Calculated properties

Crystal, Symmetry, Case, Functional, Remark, Result, expt.
SnTiSr2O6, I4/m, -, GW (G₀W₀@PBE), -, theoretical direct band gap 4.626 eV, -
Zn2CdMgS4, P3m1, -1% isotropic strain within the (0001) plane, r2SCAN, -, mean atomic volume 21.5 Å3/atom, -
FeMn5Si2, Amm2, -, r2SCAN, -, net magnetization 2.20 Bohr magnetons per atom, -
C40 tantalum disilicide, P6222, -, PBEsol, -, density ρ 9.185 g/cc; avg. NN distance rNN 2.568 Å; length of lattice vector a 4.757 Å; c-axis lattice parameter 6.562 Å; shortest Ta nearest-neighbor distance 2.599 Å, "density 9.14 g/cm³ (hexagonal, theoretical density), a = 4.783 Å (CrSi2 type)"
NbPtNi, Imm2, -, MACE-MPA-0 (machine-learned potential), without LO-TO splitting, highest Γ-point phonon frequency 195 cm-1, -
O3-RhNaO2, -, +0.75% isotropic strain within the (0001) plane, PBEsol, -, length of lattice vector a 3.145 Å; c-axis lattice parameter 15.13 Å; density ρ 6.069 g/cc; avg. NN distance rNN 2.144 Å; min. Na–1NN distance 2.380 Å; distance from Na to its farthest first-shell neighbor 2.380 Å, "unstrained RhNaO2 (R-3m): a = 3.097, c = 15.527 Å (diffraction)"
TiWTe8, P422, "+2.4% biaxial strain in the (001) plane, other dimensions held", MACE-MPA-0 (machine-learned potential), -, energy relative to the unstrained structure 9.656 meV atom⁻¹; half-trace of the in-plane stress tensor (compression negative) 1.991 GPa, -
GeHf2N4, Pm, -, HSE06@PBE, -, theoretical band gap 2.47 eV, -
WS2, -, "sheet, +1.5% biaxial strain in its plane", SCAN, -, energy relative to the unstrained structure 7.192 meV atom⁻¹; mean in-plane 2D stress (positive = tensile) 2.685 N/m, -
barium carbide (BaC2), P6/mmm, -, PBEsol, -, mean atomic volume 12.2 Å3/atom, -
Sb, P63/mmc, -, PBE, doubtful: it includes the strain energy of another functional's geometry, energy per atom referenced to the Pm-3m structure 87.26 meV atom⁻¹, -
cubic perovskite strontium hafnate, -, uniaxial [110] strain of -0.8%, SevenNet-0 (machine-learned potential), -, energy relative to the unstrained structure 0.641 meV atom⁻¹; uniaxial normal stress (compression negative) -1.805 GPa, -